DFT results

With PBEsol, we obtain for the Mg-Ag-Pd-Al compound Mg2Ag3PdAl4 (space group P1) (uniaxial strain ε = +0.8% along [100]) a volume of 16.9 Å³ per atom.
Calculations on β-BeO (ε_biax = +1% in the (100) plane) with Tersoff (force field) (remark: doubtful: the cell isn't fully relaxed) yield a volume of 8.0 Å³ per atom. In the lab, unstrained BeO (P42/mnm) shows a volume of 6.97 Å³/atom (diffraction).
Calculations on Hf4MoGa (space group P4/mcc) with HSE06 yield a volume of 20.1 Å³ per atom.
With r²SCAN+rVV10, we obtain for Fe6InGaB (iron indium gallium boride) (space group P-6) (FM spin arrangement) a volume of 12.4 Å³ per atom.
Calculations on CeFeO3 (cerium iron oxide) (space group R-3c) with MACE-MPA-0 (machine-learned potential) yield a volume of 12.6 Å³ per atom.
With HSE06, we obtain for MgLu2O4 (magnesium lutetium oxide) (space group Cmce) a volume of 11.9 Å³ per atom.
Calculations on GdNiSb2 (gadolinium nickel antimonide) (space group P4/nmm) with PET-OMat-S (machine-learned potential) yield a volume of 22.8 Å³ per atom.
With LDA, we obtain for YScGa2N4 (yttrium scandium gallium nitride) (space group I-4m2) a volume of 11.1 Å³ per atom.
With HSE06, we obtain for Pb5Hf3Ti2O15 (space group R3m) (at 15 GPa) a volume of 12.4 Å³ per atom.
With r2SCAN, we obtain for the Fe-Zn compound Fe3Zn (space group Fm-3m) a volume of 12.1 Å³ per atom.
Calculations on Sr2MoRhO6 (strontium molybdenum rhodium oxide) (space group R-3) with r2SCAN yield a volume of 12.5 Å³ per atom.
With HSE06, we obtain for RhCu7 (space group Fm-3m) (+1% biaxial strain in the (001) plane) a volume of 12.3 Å³ per atom.
Calculations on the Ta-Nb-Re-Mo compound TaNbRe4Mo2 (space group P-4m2) with PBEsol yield a volume of 15.4 Å³ per atom.
With r2SCAN, we obtain for the Zr-Cr compound Zr6Cr (space group R-3) a volume of 21.5 Å³ per atom.
Calculations on AuAgCl6 (space group P312) (+0.75% biaxial strain in the (0001) plane) with PBEsol yield a volume of 22.8 Å³ per atom.
With PET-MAD-S 1.6 (machine-learned potential), we obtain for Zn2SiO4 (space group I-42d) a volume of 11.3 Å³ per atom. Experimentally, Zn2SiO4 (R-3) has a volume of 12.52 Å³/atom (diffraction).
With AM05, we obtain for h-RuZrP (space group P-62m) a volume of 14.8 Å³ per atom.
Calculations on AuIn2 (space group Fm-3m) with r2SCAN yield a volume of 23.7 Å³ per atom. Experimentally, AuIn2 (Fm-3m) has a volume of 22.91 Å³/atom (diffraction).
Calculations on C15 Rh2Eu (ε_biax = -3.6% in the (001) plane) with r2SCAN yield a volume of 17.7 Å³ per atom. When unstrained Rh2Eu (Fd-3m) is measured, the volume is 17.73 Å³/atom (diffraction).
Calculations on C10H4N2S2 (space group P21/c) (+2% biaxial strain in the (010) plane) with r²SCAN+rVV10 yield a volume of 12.3 Å³ per atom. Experimentally, unstrained C10H4N2S2 (P21/c) has a volume of 12.86 Å³/atom (293 K, diffraction).
With PET-MAD-S 1.6 (machine-learned potential), we obtain for the Ti-Mo compound Ti3Mo5 (space group P4/mmm) a volume of 16.0 Å³ per atom.
With PBEsol, we obtain for the Ru-Co-Ir compound RuCoIr6 (space group P4/mmm) a volume of 13.5 Å³ per atom.
With r2SCAN, we obtain for Co4Pt4Si3Ge (space group Pm) a volume of 12.9 Å³ per atom.
With N12, we obtain for Si4GeSn3 (space group P3m1) (ε_biax = +0.8% in the (0001) plane) a volume of 25.4 Å³ per atom.